compound; space group; case; method; result; experimental value
TmCuZnS3; R3m; -; r²SCAN+rVV10; "lattice thermal conductivity κ_a at 300 K from r2SCAN BTE calculations 7.07 W m-1 K-1; b-axis κ_l at T = 300 K obtained by solving the BTE with the r²SCAN functional 7.07 W m-1 K-1; κ_ph ∥ c (300 K, BTE, r2SCAN) 4.12 W m-1 K-1; Λ_50 at 300 K (phonon BTE, r2SCAN) 78.6 nm; isotopically pure average lattice thermal conductivity at 300 K (r2SCAN, BTE) 6.15 W m-1 K-1; 4ph scattering rate Γ_4ph normalised by the total rate for heat-carrying modes at 300 K (BTE with r2SCAN force constants) 14.0 %"; -
3C-BaRuO3 (310); -; -; r2SCAN; surface energy γ 1.18 J/m²; -
Mg3Be2O2N2; R-3m; -; GW (G₀W₀@r²SCAN); calculated band gap E_g 6.29 eV; -
ScTc2; Fd-3m; -; r2SCAN; "shear modulus μ 35 GPa; E-modulus 98 GPa"; -
Li6Mg2CdSi3Te12; I-4; (103) surface; r2SCAN; surface energy γ 0.34 J/m²; -
KCdWTe2Cl3; P3; -; r²SCAN+rVV10; "volumetric mass density 5.26 g/cm^3; cohesive energy of the solid 3.54 eV atom⁻¹"; -
Ga2Ti2O7; I4/m; -; HSE06; calculated band gap E_g 3.76 eV; -
MgO2; Pa-3; -; HSE06; calculated band gap E_g 6.35 eV; MgO2 (Pa-3): optical gap 4.41 eV (nanostructure, UV-Vis absorption)